MnTeO5 (P21/c)
functional: r2SCAN+U
largest atomic magnetic moment: 2.48 Bohr magnetons
saturation magnetisation μ_0M_s: 0.00 T
energy gain of the FM state over the most stable alternative spin configuration: -2 meV per magnetic atom

Ba2ScWO6 (R-3m)
functional: r2SCAN+U
largest atomic magnetic moment: 0.43 Bohr magnetons
saturation magnetisation μ_0M_s: 0.00 T
energy gain of the FM state over the most stable alternative spin configuration: -4 meV per magnetic atom

Ti7C4Bi3 (Immm)
functional: r2SCAN+rVV10
remark: the magnetic order is undecided
largest atomic magnetic moment: 0.39 Bohr magnetons
saturation magnetisation μ_0M_s: 0.05 T
spin polarization ratio at the Fermi energy (absolute value): 8 %
energy gain of the FM state over the most stable alternative spin configuration: -4.6 meV per magnetic atom

Co2CuIn7 (I4/mmm)
functional: r2SCAN+rVV10
largest atomic magnetic moment: 1.26 Bohr magnetons
saturation magnetisation μ_0M_s: 0.00 T
spin polarization ratio at the Fermi energy (absolute value): 0.00 %
energy gain of the FM state over the most stable alternative spin configuration: -29 meV per magnetic atom

MnN (manganese mononitride) (P63/mmc)
functional: r2SCAN
largest atomic magnetic moment: 3.24 Bohr magnetons
saturation magnetisation μ_0M_s: 0.00 T
spin polarization ratio at the Fermi energy (absolute value): 0.00 %
energy gain of the FM state over the most stable alternative spin configuration: -121 meV per magnetic atom
observed: MnN (θ, tetragonally distorted rocksalt, I4/mmm): ordered moment = 3.3 μB (for Mn, 298 K, neutron powder diffraction)

HfFe6Ge6 (Immm)
functional: r2SCAN
largest atomic magnetic moment: 2.51 Bohr magnetons
saturation magnetisation μ_0M_s: 0.00 T
spin polarization ratio at the Fermi energy (absolute value): 0.00 %
energy gain of the FM state over the most stable alternative spin configuration: -11 meV per magnetic atom
observed: HfFe6Ge6 (P6/mmm): ordered moment = 1.9 μB (for Fe, powder neutron diffraction at low temperature)

Mn2Ni3In (P-3m1)
functional: r2SCAN
largest atomic magnetic moment: 3.83 Bohr magnetons
saturation magnetisation μ_0M_s: 1.41 T
spin polarization ratio at the Fermi energy (absolute value): 59 %
energy gain of the FM state over the most stable alternative spin configuration: 17 meV per magnetic atom

Ti2Si2Se (P4/nmm)
functional: r2SCAN
remark: the magnetic order is undecided
largest atomic magnetic moment: 0.32 Bohr magnetons
saturation magnetisation μ_0M_s: 0.00 T
spin polarization ratio at the Fermi energy (absolute value): 0.00 %
energy gain of the FM state over the most stable alternative spin configuration: -4 meV per magnetic atom